Computed values

Rb₂HfBr₄I₂ [C2/m, no. 12] by DFT (PBEsol) (remark: without LO-TO splitting) -> ω_max(Γ) 196 cm^-1
Zr2S [P-3m1] by DFT (PBEsol) (remark: without LO-TO splitting) -> ω_max(Γ) 376 cm^-1
Mg₂Rh₃In [Cmmm, no. 65] by DFT (PBEsol) (remark: without LO-TO splitting) -> ω_max(Γ) 311 cm^-1
CaCuO₂ [P4/mmm, no. 123], uniaxial [100] strain of +2%, laterally clamped by SevenNet-0 (machine-learned potential) (remark: without LO-TO splitting) -> ω_max(Γ) 535 cm^-1 [measured: CaCuO2 (infinite-layer, P4/mmm): highest zone-centre phonon 573 cm⁻¹ (film, 300 K, infrared reflectivity)]
CsInH₄ [F4̄3m, no. 216] by PET-OMAD-S (machine-learned potential) (remark: without LO-TO splitting) -> ω_max(Γ) 1636 cm^-1
Al₂S₃ [C2/m, no. 12], under biaxial strain of -1% in the (001) plane by HSE06+D3(BJ) (remark: without LO-TO splitting) -> ω_max(Γ) 570 cm^-1
chalcopyrite CuInS₂ [I4̄2d, no. 122] by r2SCAN meta-GGA (remark: without LO-TO splitting) -> ω_max(Γ) 320 cm^-1 [measured: highest zone-centre phonon 328 cm⁻¹ (infrared spectroscopy)]
NiSn4 [I4/mmm], +2.4% biaxial strain in the (001) plane, other dimensions held by MACE-MPA-0 (machine-learned potential) (remark: without LO-TO splitting) -> ω_max(Γ) 153 cm^-1
ordered HfPtSe₃.₅Te₀.₅ [P3m1, no. 156] by rVV10 (remark: without LO-TO splitting) -> ω_max(Γ) 211 cm^-1
Sr₂Ga₂Si₂PN₅ [P1, no. 1] by MACE-MPA-0+D3(BJ) (machine-learned potential) (remark: without LO-TO splitting) -> ω_max(Γ) 777 cm^-1
Hf3TaCN3 [Pmm2] by PET-OMAD-S (machine-learned potential) (remark: without LO-TO splitting) -> ω_max(Γ) 660 cm^-1
W₂AlRh [Pmm2, no. 25] by PET-OMat-S (machine-learned potential) (remark: without LO-TO splitting) -> ω_max(Γ) 324 cm^-1
δ-AuSn [P6₃/mmc, no. 194], (0001) plane strained biaxially by +2.4%, remaining dimensions unchanged by vdW-DF (remark: without LO-TO splitting) -> ω_max(Γ) 124 cm^-1
ordered Hf₀.₈Ti₀.₂S₁.₂Se₀.₈ [P3m1, no. 156] by r2SCAN+D3(BJ) (remark: without LO-TO splitting) -> ω_max(Γ) 332 cm^-1
Zr₃S₄Se₂ [P3m1, no. 156] by r2SCAN+D3(BJ) (remark: without LO-TO splitting) -> ω_max(Γ) 341 cm^-1
NiAl [Pmmn, no. 59] by r2SCAN meta-GGA (remark: without LO-TO splitting) -> ω_max(Γ) 370 cm^-1
Cu3PS4 [P-43m], on the lattice of Cu3PSe4 by r2SCAN meta-GGA (remark: without LO-TO splitting) -> ω_max(Γ) 359 cm^-1 [measured: unstrained Cu3PS4 (Pmn21): highest zone-centre phonon 539 cm⁻¹ (298 K, A' mode, IR and Raman)]
Eu₂FeH₆ [Fm3̄m, no. 225] by N12 (remark: without LO-TO splitting) -> ω_max(Γ) 1570 cm^-1
SrNiRuGe2 [I-4m2] by MACE-MPA-0 (machine-learned potential) (remark: without LO-TO splitting) -> ω_max(Γ) 234 cm^-1
α-cristobalite GeO2 [P41212], +1% biaxial strain in the (110) plane by DFT (PBEsol) (remark: without LO-TO splitting) -> ω_max(Γ) 911 cm^-1 [measured: unstrained GeO2 (rutile, P42/mnm): highest zone-centre phonon 870 cm⁻¹ (B2g Raman)]
Ca3Sc2O6 [I4/mmm] by r2SCAN meta-GGA (remark: without LO-TO splitting) -> ω_max(Γ) 721 cm^-1
InSnSb [P3m1, no. 156], in the AuSnSb lattice by r2SCAN meta-GGA (remark: without LO-TO splitting) -> ω_max(Γ) 150 cm^-1
NbAgCu4 [F-43m], on the lattice of NbRuCu4 by DFT (PBEsol) (remark: without LO-TO splitting) -> ω_max(Γ) 401 cm^-1
PdAgZnIn [F4̄3m, no. 216] by HSE12 (remark: without LO-TO splitting) -> ω_max(Γ) 154 cm^-1